Ge substituting for N in SrNbNO2 (Ima2) (1 in 6) was studied in PBE0, where its computed largest Eg near the Fermi energy equals 0.664 eV and its computed energy gap between occupied and unoccupied states equals 0.000 eV. In experiments on undoped SrNbNO2 (perovskite, I4/mcm), the band gap is 1.8 eV (powder, UV-vis diffuse reflectance spectroscopy).

ordered In0.875Ga0.125Te0.375Se0.625 (P3m1) was studied in r2SCAN+rVV10, where its computed largest Eg near the Fermi energy equals 0.383 eV and its computed energy gap between occupied and unoccupied states equals 0.383 eV.

A neutral oxygen vacancy (next to 3 Ca and 3 V) in VCa2O3 (C2/m) (supercell of 48 atoms) was studied in HSE06, where its computed largest Eg near the Fermi energy equals 2.663 eV, its computed energy gap between occupied and unoccupied states equals 2.663 eV, its M_tot per cell equals 0.000 μB and its largest local spin magnetic moment μ_spin equals 2.390 μB.

A neutral boron vacancy in SrB2MnO6 (R-3) (supercell of 40 atoms) was studied in evGW0@r2SCAN (remark: doubtful), where its computed largest Eg near the Fermi energy equals 2.087 eV and its computed energy gap between occupied and unoccupied states equals 2.087 eV.